formula, symmetry, case, theory, cell volume per atom [Å3/atom], measured
rhombohedral Ge₇S₃SeTe₃, R3m, -, SevenNet-0 (machine-learned potential), 25, -
alpha-quartz SiO2, P3221, -, r2SCAN+D3(BJ)-ATM, 12, volume = 12.56 Å³/atom (diffraction)
rhombohedral Zn₃N₂ (zinc nitride), R3̄c, -, r²SCAN, 11, -
UPd2Si2, I4/mmm, +1.2% biaxial strain in the (001) plane, LDA, 16, unstrained UPd2Si2 (I4/mmm): volume = 17.67 Å³/atom (diffraction)
NbSe2, R3m, -, rev-vdW-DF2, 22, NbSe2 (P-6m2): volume = 22.24 Å³/atom (diffraction)
tetragonal AlHg₂AgS₄, I4̄2m, -, GGA-PBEsol, 23, -
tetragonal CuHfZr, P4/mmm, -, PET-OMat-S (machine-learned potential), 19, -
Na2AgTl3S6, C2/m, -, GGA-PBEsol, 21, -
tetragonal CoCrMn₁₄, P4/mmm, at a pressure of 16 GPa, MACE-MPA-0 (machine-learned potential), 10, -
trigonal Cd₃Hg₃SSe₅, P3m1, -, vdW-DF-cx, 29, -
orthorhombic ZnMg₃CsNAs₂, Pmm2, -, r²SCAN, 22, -
rhombohedral LuLiS₂, R3̄m, -, PET-OMat-S (machine-learned potential), 19, -
tetragonal Zn₂CuMgO₄, I4̄2m, -, BEEF-vdW, 12, -
monoclinic TaHf₅C₆, C2/m, -, PET-OMAD-S (machine-learned potential), 12, -
ramsdellite-type titanium dioxide, -, "(100) biaxial strain, ε = +2%", r²SCAN, 12, unstrained TiO2 (Pnma): volume = 11.43 Å³/atom (diffraction)
trigonal Al₄CuAg₂Ir, P3m1, "(0001) biaxial strain, ε = +0.5%", r²SCAN, 16, -